Calculated properties

Task: estimate the r2SCAN result for Ta3W5 [No. 229] (remark: without LO-TO splitting).
Answer: highest zone-center phonon frequency 212 cm-1

Q: What does PBEsol give for K5H4F [No. 166]?
A: The bulk modulus is 17 GPa.

Q: What does r2SCAN give for V9Ti2Re [Cmmm] (+1% biaxial strain in the (010) plane)?
A: The lowest optical phonon at the zone centre (negative if imaginary) is 133.7 cm⁻¹.

Task: estimate the PBEsol result for HfPtPd2 [No. 139].
Answer: bulk modulus 215 GPa

Task: estimate the r2SCAN result for ordered ZnS0.4Te0.6 [No. 119].
Answer: mean electron effective mass 0.14 m_e

Q: What does HSE06 give for CaZn2O3 [No. 71]?
A: The computed band gap is 2.90 eV.

Task: estimate the r2SCAN result for In3Ga5P8 [R3m].
Answer: computed band gap 1.25 eV

Task: estimate the PBEsol result for Li2Cd2PSb [No. 160].
Answer: lowest optical phonon at the zone centre (negative if imaginary) 47.78 cm⁻¹

Task: estimate the PET-OMat-S (machine-learned potential) result for V5Cr [No. 123].
Answer: lowest optical phonon at the zone centre (negative if imaginary) 46.54 cm⁻¹

Q: What does AM05 give for GaAl3N3As [Pm]?
A: The density of states within about 0.2 eV of the Fermi level is 0.075 states/eV per atom.

Task: estimate the r2SCAN result for ZrOsGa [No. 189].
Answer: density 11.81 g/cm³, mean distance to the nearest neighbour 2.621 Å, lattice constant a 7.077 Å, lattice constant c 3.415 Å and mean distance from the Ga site to its 9 nearest neighbours 2.687 Å

Task: estimate the PBEsol result for SrPbSO6 [No. 149] (at the lattice parameters of CaPbSO6).
Answer: lowest optical phonon at the zone centre (negative if imaginary) -48.97 cm⁻¹, mean electronic relative permittivity 4.343, long-wavelength refractive index (mean over directions) 2.084 and birefringence (extraordinary less ordinary index) -0.396

Task: estimate the PET-OMat-S (machine-learned potential) result for V6AgNi [No. 200] (remark: without LO-TO splitting).
Answer: highest zone-center phonon frequency 297 cm-1

Task: estimate the r2SCAN result for zincblende HgSe (uniaxial strain ∥ [111]: -1%).
Answer: volume 29.4 Å³/atom
In experiments on unstrained HgSe (F-43m), the volume is 27.98 Å³/atom (diffraction).

Task: estimate the PET-OMAD-S (machine-learned potential) result for SrAs2Se2S2 [P1].
Answer: transverse speed of sound in a polycrystal 1.483 km/s and elastic Debye temperature 165.6 K

Q: What does LDA give for MoN2 [No. 194]?
A: The computed band gap is 1.08 eV.

Q: What does MACE-MPA-0 (machine-learned potential) give for Cs4RbCuO2Se [No. 123]?
A: The lowest optical phonon at the zone centre (negative if imaginary) is 20.69 cm⁻¹.

Task: estimate the optB86b-vdW result for Mg3Cd2ZnTe6 [No. 156].
Answer: mean electron effective mass 0.12 m_e

Q: What does LDA give for Ti4CN3 [No. 47]?
A: The density of states within about 0.2 eV of the Fermi level is 0.377 states/eV per atom.

Task: estimate the SevenNet-0 (machine-learned potential) result for LaCr2Si2C [No. 123] (uniaxial strain ∥ [001]: +1%) (remark: without LO-TO splitting).
Answer: highest zone-center phonon frequency 378 cm-1

Q: What does PBEsol give for RhNiHg2 [No. 123] (remark: without LO-TO splitting)?
A: The highest zone-center phonon frequency is 204 cm-1.

Q: What does r2SCAN give for tetragonal PbTiO3 [P4mm]?
A: The lowest optical phonon at the zone centre (negative if imaginary) is 98.84 cm⁻¹, the mean lattice thermal conductivity at 300 K is 5.661 W/(m K), the lattice thermal conductivity across the c axis at 300 K is 6.483 W/(m K) and the mean lattice thermal conductivity at 300 K with a single isotope of each element is 5.675 W/(m K).
Measurements on it find a thermal conductivity of 2 W/(m K) (single crystal).

Q: What does rVV10 give for Th3S3H3IBr2 [Cm]?
A: The bulk modulus is 35 GPa.

Q: What does MS-PBEl give for Ti4RuPd [P4/mmm] (remark: doubtful: the average over energy may be far from the value at the Fermi level itself, and can even change the other way)?
A: The density of states within about 0.2 eV of the Fermi level is 0.676 states/eV per atom.

Task: estimate the PBEsol result for Mo6Sn2O [No. 164].
Answer: volume 15.2 Å³/atom

Q: What does PBEsol+SOC give for Y2Co2RhSi [No. 12]?
A: The computed band gap is 0.00 eV.

Q: What does r²SCAN+D3(BJ)-ATM give for Ag2SnF6 [No. 162] (remark: without LO-TO splitting)?
A: The highest zone-center phonon frequency is 568 cm-1.

Q: What does r2SCAN give for LaTi2Ir2 [No. 139]?
A: The resistivity times mean free path, ρλ (along c) is 19.85 10⁻¹⁶ Ω m².

Q: What does vdW-DF3-opt1 give for TaPt2S2Se4 [No. 156]?
A: The computed band gap is 0.00 eV.

Task: estimate the r2SCAN result for BeZnTe2 [No. 156] (-1.5% biaxial strain parallel to (0001)).
Answer: mean lattice thermal conductivity at 300 K 22.69 W/(m K), lattice thermal conductivity across the c axis at 300 K 24.91 W/(m K), lattice thermal conductivity along the c axis at 300 K 18.27 W/(m K) and mean lattice thermal conductivity at 300 K with a single isotope of each element 25.27 W/(m K)

Task: estimate the r²SCAN+D3(BJ)+SOC result for NbAsS [No. 71] (remark: doubtful: it includes the strain energy of another functional's geometry).
Answer: formation energy -0.88 eV/atom

Task: estimate the r2SCAN result for LiTiRuAs [No. 216].
Answer: volume 13.5 Å³/atom